Na3FeO3 (Cc), transition: Curie | HSE06 fit to orders | mean-field TC from exchange constants fitted to HSE06 energies of magnetic configurations: 482 K | HSE06 Weiss constant from a fit to ordered spin states: -482 K | magnon bandwidth from HSE06 energy mapping: 50 meV
In2 Mn2 O7 (Fd-3m), transition: Curie | HSE06 fit to orders | mean-field TC from exchange constants fitted to HSE06 energies of magnetic configurations: 179 K | HSE06 Weiss constant from a fit to ordered spin states: 179 K | magnon bandwidth from HSE06 energy mapping: 41 meV | spin-wave stiffness D from HSE06 energy mapping: 64 meV Å² [measured: Curie-Weiss temperature = 155 K]
Tl3FeO6 (R-3), transition: Curie | HSE06 fit to orders | mean-field TC from exchange constants fitted to HSE06 energies of magnetic configurations: 39 K | HSE06 Weiss constant from a fit to ordered spin states: -68 K | magnon bandwidth from HSE06 energy mapping: 4 meV